Computed values

Crystal & Space group & Case & Theory & Remark & Result & experiment \\
\hline
Gd2S3-type yttrium oxide & Pnma, orthorhombic & at a pressure of 10 GPa & CHGNet 0.3.0 (machine-learned potential) & - & mean atomic volume 12.3 Å³ per atom & Y2O3 (Ia-3) at ambient pressure: volume 14.91 Å³/atom (diffraction) \\
Zn6SSe2Te3 & Pm & -1.5% biaxial strain in the (001) plane & PBEsol & - & longest center-to-vertex distance in the Te coordination polyhedron 2.615 Å; strain perpendicular to the (001) plane 0.987 % & - \\
Ni$_{3}$AgSn$_{2}$Sb & Cm, monoclinic & (100)-plane biaxial strain: -1.5% & r²SCAN & - & mean density of states in a window of roughly ±0.2 eV centred on E$_{F}$ 0.437 states/eV per atom; energy difference ΔE with respect to the unstrained lattice 3.990 meV per atom; direction-averaged in-plane stress σ$_{ip}$ (positive for tension) -2.357 GPa & - \\
HfS$_{5}$ & Cmcm, orthorhombic & - & rev-vdW-DF2 & - & formation energy per atom -0.84 eV atom⁻¹ & - \\
CdGeI$_{4}$ & C2/m, monoclinic & - & r²SCANh & - & theoretical minimum direct band gap 2.912 eV & - \\
Ag$_{2}$O$_{3}$ (silver(III) oxide) & Fdd2, orthorhombic & +2.25% shear deformation between [010] and [001] & r²SCAN & - & theoretical band gap 0.66 eV & - \\
Ba$_{2}$SiO$_{4}$ (barium orthosilicate) & P2$_{1}$/m, monoclinic & under biaxial strain of -3.6% in the (100) plane, other dimensions fixed & LDA & doubtful & harmonic mean of the directional hole effective masses 4.496 m_0 & - \\
Ta$_{2}$Nb$_{5}$ & I4/mmm, tetragonal & - & PET-MAD-S 1.6 (machine-learned potential) & without LO-TO splitting & highest optical phonon frequency at Γ 182 1/cm & - \\
BaSrRu2Rh4In8 & P2/m & - & r²SCAN & - & mean density of states in a window of roughly ±0.4 eV centred on E$_{F}$ 0.554 states/eV per atom & - \\
n-decane (C$_{10}$H$_{22}$) & - & - & HSE06+D3 & - & longest center-to-vertex distance in the H coordination polyhedron 1.097 Å & - \\
MnFe$_{3}$C$_{4}$ & Pmm2, orthorhombic & lattice fixed to that of MnFe$_{3}$B$_{4}$ & LDA & doubtful: a control may not isolate what it is meant to, or may not be quite as described & magnetic moment per atom 0.24 μ_B/atom & - \\
K$_{3}$OsS$_{4}$ & I4/mmm, tetragonal & - & PBEsol+SOC & - & mean density of states in a window of roughly ±0.2 eV centred on E$_{F}$ 0.717 states/eV per atom; largest on-site spin moment 0.317 μ_B; max. abs. orbital moment on a single atom 0.028 μ_B & - \\
Ta$_{2}$RuC & P6$_{3}$/mmc, hexagonal & at a pressure of 15 GPa & r²SCAN+SOC & - & mean density of states in a window of roughly ±0.2 eV centred on E$_{F}$ 0.505 states/eV per atom & - \\
Nb$_{3}$IrNi$_{3}$Si$_{5}$ & R3m, rhombohedral & - & MACE-MPA-0 (machine-learned potential) & - & formation energy per atom -0.31 eV atom⁻¹ & - \\
HfOS (hafnium oxysulfide) & P2$_{1}$3, cubic & uniaxial strain ε = +3% along [001] & r²SCAN & without LO-TO splitting & highest optical phonon frequency at Γ 598 1/cm & - \\
Ca$_{2}$Cu$_{6}$P$_{5}$ & I4/mmm, tetragonal & (001)-plane biaxial strain: -1.6% & r²SCAN & - & mean density of states in a window of roughly ±0.4 eV centred on E$_{F}$ 0.189 states/eV per atom; energy difference ΔE with respect to the unstrained lattice 4.723 meV per atom; direction-averaged in-plane stress σ$_{ip}$ (positive for tension) -2.945 GPa & - \\